formula	space group	system	method	remark	result	observed
LiGaSeS	I212121	-	DFT-r2SCAN	-	electron effective mass 0.32 m₀	-
spinel CdRh2O4	-	lattice parameters set to ZnRh2O4 values	DFT-HSE06	-	calculated Eg (direct) 2.947 eV	-
YAg2Si2	I4/mmm	-	HISS	-	single-crystal elastic constant C33 182.4 GPa; single-crystal elastic constant C44 76.05 GPa; ν_VRH 0.258; isotropic aggregate VP 5.324 km/s; transverse wave speed cT in a polycrystalline solid 3.039 km/s; Debye temperature (elastic) 381.3 K	-
hexagonal close-packed Ir	-	(11-20) in-plane biaxial strain of +2.4%	DFT-HSE06	-	D(E) averaged from about 0.2 eV below to about 0.2 eV above EF 0.980 states/eV per atom; avg. Fermi velocity vF 6.464 10⁵ m/s; ΔE vs. the undeformed cell 37.00 meV per atom; direction-averaged in-plane stress σip (positive for tension) 17.07 GPa	-
WO2Cl2	Pmc2_1	-	r2SCAN+rVV10	-	lowest optical phonon frequency at Γ (imaginary shown as negative) 51.59 cm-1	-
HfTiIr2Au2Ga2	P-4m2	-	DFT-PBEsol	-	D(E) averaged from about 0.2 eV below to about 0.2 eV above EF 0.477 states/eV per atom; Voigt–Reuss–Hill shear modulus 35.63 GPa; aggregate Young's modulus Y (VRH) 100.4 GPa; single-crystal elastic constant C11 209.4 GPa; single-crystal elastic constant C12 167.4 GPa; single-crystal elastic constant C13 166.9 GPa	-
B19 TiAu	-	(001) in-plane biaxial strain of +0.5%	MS-PBEl	-	volume per atom 16.8 Å3/atom	unstrained TiAu (Pm-3m): volume = 17.23 Å³/atom (diffraction)
TiP-type ZrAs	P63/mmc	-	LDA (VWN)	-	D(E) averaged from about 0.2 eV below to about 0.2 eV above EF 0.330 states/eV per atom	-
CaB2GeO6	R-3	-	DFT-PBEsol	-	static εr 9.3	-
NaHSe	P21/m	-	DFT-PBEsol	-	calculated E_gap 2.34 eV	-
Sn3Ge2C	I-4m2	uniaxially strained by +2% along [001]	HSE12s	-	D(E) averaged from about 0.2 eV below to about 0.2 eV above EF 0.068 states/eV per atom; ΔE vs. the undeformed cell 2.747 meV per atom; σ (uniaxial, tension positive) 1.813 GPa	-
Cd4MgZnSe5Te	Cm	(001) in-plane biaxial strain of -3%	r2SCAN+SOC	-	volume per atom 27.6 Å3/atom	-
BaCu2As2	P4/mmm	-	WC	-	D(E) averaged from about 0.2 eV below to about 0.2 eV above EF 0.415 states/eV per atom	-
CdGaAlSSe3	P1	-	WC	-	calculated E_gap 1.85 eV	-
AgCu2VSe4	P-42m	-	DFT-HSE06	-	calculated Eg (direct) 1.953 eV	-
RbK2I3	P-3m1	-	evGW@r2SCAN	-	calculated E_gap 7.04 eV	-
MgCdZn2S4	R3m	-	MS1	doubtful: it includes the strain energy of another functional's geometry	formation energy per atom -0.93 eV atom⁻¹	-
TaNbCo3Cu	R3m	(0001) in-plane biaxial strain of +3%	DFT-HSE06	-	calculated E_gap 0.00 eV	-
MgAg2SnSSe3	Cm	-	DFT-HSE06	-	calculated Eg (direct) 1.159 eV	-
NiAs-type SnCu	P6_3/mmc	(10-10) in-plane biaxial strain of -2.4%	DFT-PBEsol	-	volume per atom 17.9 Å3/atom	unstrained SnCu (P63/mmc): volume = 19.33 Å³/atom (diffraction)
SeOF2	P2_1/m	-	rVV10	-	volume per atom 15.7 Å3/atom	SeOF2 (Pca21): volume = 16.44 Å³/atom (diffraction)
CaIrRuSn2	I-4m2	-	DFT-HSE06	-	single-crystal elastic constant C33 163.1 GPa; single-crystal elastic constant C44 22.84 GPa; ν_VRH 0.337; isotropic aggregate VP 4.173 km/s; transverse wave speed cT in a polycrystalline solid 2.070 km/s; Debye temperature (elastic) 248.0 K	-
CsNbCl6	R-3	4 GPa	PET-MAD-S 1.6 (machine-learned potential)	without LO-TO splitting	ω_max(Γ) 377 cm-1	-
HfZr2VN4	Pmmm	lattice parameters set to HfZr2NbN4 values	DFT-r2SCAN	-	net magnetization 0.27 μB/atom	-